Computed values

Calculations on Cu2SnBr6 in C2 with hybrid DFT (HSE06) yield a calculated minimum direct band gap of 1.13 eV.
Calculations on dicopper sulfide (Cu2S) in Fm-3m with hybrid DFT (HSE06) yield a calculated minimum direct band gap of 0.37 eV. In experiments on Cu2S (γ), the smallest direct gap is 1.7 eV (film, 300 K, transmission and reflection).
With r2SCANh, we obtain for defect chalcopyrite ZnGa2Se4 in I-4 a calculated minimum direct band gap of 2.63 eV, a volumetric mass density of 5.12 g/cc and an energy above the lowest-energy combination of other phases of -27 meV per atom. As measured, it has a band gap of 2.2 eV (defect chalcopyrite, 298 K, approximate) and a density of 5.21 g/cm³ (defect chalcopyrite, structure uncertain).
Calculations on FrRaBiThO6 in F-43m with hybrid DFT (HSE06) yield a calculated minimum direct band gap of 3.15 eV.
With hybrid DFT (HSE06), we obtain for lithium gallium diselenide (LiGaSe2) in I-42d a calculated minimum direct band gap of 3.24 eV. In experiments on it, the band gap is 3.4 eV (powder, optical band gap).
With r2SCANh, we obtain for Li2BaSnS4 in I-42m a calculated minimum direct band gap of 3.60 eV, a volumetric mass density of 3.46 g/cc and an energy above the lowest-energy combination of other phases of -38 meV per atom. In experiments on it, the band gap is 3.07 eV (powder) and the density is 3.52 g/cm³ (tetragonal, calculated from X-ray cell).
Calculations on Hg3Re2O8S2 in I213 with hybrid DFT (HSE06) yield a calculated minimum direct band gap of 4.45 eV, a calculated band gap with SOC of 4.38 eV, a volumetric mass density of 6.01 g/cc and an energy above the lowest-energy combination of other phases of 46 meV per atom.
With hybrid DFT (HSE06), we obtain for Pb(OH)4 in Pc a calculated minimum direct band gap of 2.98 eV.
With DFT-PBE, we obtain for wolframite-type gallium orthotantalate a calculated minimum direct band gap of 3.61 eV.
Calculations on HeSiO2 in Ima2 with PBE0 yield a calculated minimum direct band gap of 9.56 eV, a volumetric mass density of 2.12 g/cc and an energy above the lowest-energy combination of other phases of 17 meV per atom.
Calculations on Na3FeAgH6 in R-3m with hybrid DFT (HSE06) yield a calculated minimum direct band gap of 3.39 eV.
Calculations on AcBiNi2O6 in R3 with r2SCAN+U yield a calculated minimum direct band gap of 0.97 eV.
With hybrid DFT (HSE06), we obtain for ordered InSb0.25As0.75 in P-43m a calculated minimum direct band gap of 0.14 eV.
With r2SCAN+rVV10, we obtain for Pb5Ti2O9 in Imm2 a calculated minimum direct band gap of 2.36 eV.
Calculations on CdClF in P213 with hybrid DFT (HSE06) yield a calculated minimum direct band gap of 4.58 eV.
With DFT (r2SCAN), we obtain for Ba2CrRuO6 in P63mc a calculated minimum direct band gap of 0.90 eV.